Computed values

1. Ti2Pb (P63/mmc): r²SCAN volume 19.1 Å³ per atom
2. WSi3 (Pmma): r²SCAN volume 15.6 Å³ per atom
3. trigonal Sn₃N₂ (#164), no spin: r2SCAN+rVV10 volume 18.2 Å³ per atom
4. rhombohedral Fe₉F₃₁ (#146): r2SCAN+U volume 13.3 Å³ per atom
5. monoclinic Ti₂SiS₅ (#12): r2SCAN+rVV10 volume 19.0 Å³ per atom
6. orthorhombic CrFe₃B₃ (#62): r²SCAN volume 8.7 Å³ per atom
7. tetragonal CsMo₂Br₇ (#141): r2SCAN+U+rVV10 volume 30.5 Å³ per atom
8. monoclinic Ca₃MoO₅ (#14): r²SCAN volume 12.9 Å³ per atom
9. monoclinic MgZn₂O₃ (#9): r²SCAN volume 11.8 Å³ per atom
10. CaVC (P4/nmm): r²SCAN volume 17.4 Å³ per atom
11. orthorhombic MgAl₂O₄ (#74), no spin: HSE06 volume 9.2 Å³ per atom; vs measured: MgAl2O4 (Fd-3m): volume = 9.45 Å³/atom (diffraction)
12. orthorhombic SrLa₂MnO₆ (#59): r2SCAN+U volume 13.5 Å³ per atom
13. Mn5Si3-type Zr₅Si₃ (#193): r²SCAN volume 19.3 Å³ per atom; vs measured: volume = 18.71 Å³/atom (diffraction)
14. Sn3O4 (P42/mbc): r2SCAN+rVV10 volume 16.4 Å³ per atom
15. monoclinic Cu₂Zn₂O₃ (#5): r²SCAN volume 11.9 Å³ per atom
16. trigonal Pt₂GaSe₅F (#164): r2SCAN+rVV10 volume 21.7 Å³ per atom
17. triclinic CrVF₇ (#2): r2SCAN+U+rVV10 volume 11.7 Å³ per atom
18. orthorhombic GaHF₄ (#74): r2SCAN+rVV10 volume 9.2 Å³ per atom
19. orthorhombic PtSi₂P₄ (#29): r2SCAN+rVV10 volume 18.6 Å³ per atom
20. trigonal In₂Ge₃N₄ (#164): r²SCAN volume 15.3 Å³ per atom
21. Bi2CrSbS6 (P21/m): r2SCAN+rVV10 volume 23.6 Å³ per atom
22. orthorhombic VTlH (#25): r²SCAN volume 15.3 Å³ per atom
23. monoclinic Nd₂ZnIrO₆ (#14): r²SCAN volume 12.3 Å³ per atom
24. Li2V3O5 (P42/m): r2SCAN+U volume 9.1 Å³ per atom
25. monoclinic Mg₃Au₂Al₅ (#8): r²SCAN volume 17.7 Å³ per atom
26. Ba3SrZr2Re2O12 (Pn-3m): r²SCAN volume 13.9 Å³ per atom
27. orthorhombic MgVSiO₄ (#74): r2SCAN+U volume 9.7 Å³ per atom
28. orthorhombic BaAu₂NbS₄ (#23): r²SCAN volume 26.3 Å³ per atom
29. tetragonal BaSO₄ (#132): r²SCAN volume 17.0 Å³ per atom; vs measured: BaSO4 (Pnma): volume = 14.46 Å³/atom (diffraction)
30. rhombohedral Ca₄O₃ (#166): r²SCAN volume 16.8 Å³ per atom
31. orthorhombic NaTaWN₄ (#20): r²SCAN volume 17.8 Å³ per atom
32. tetragonal Mn₂InTiTe₅ (#123): r2SCAN+rVV10 volume 27.7 Å³ per atom